First-principles data

Crystal	Space group	Method	Bulk modulus [GPa]	lab value
TaVMoC2	R3m	PET-OMat-S (machine-learned potential)	256	-
cubic ceric oxide	-	SevenNet-l3i5 (machine-learned potential)	172	bulk modulus = 220 GPa (fluorite)
hexagonal cadmium(II) telluride	-	MACE-MPA-0+D3(BJ) (machine-learned potential)	38	CdTe (zincblende, F-43m): bulk modulus = 42 GPa (powder, high-pressure XRD)
Cs2TeI6	Fm-3m	PBE	7	-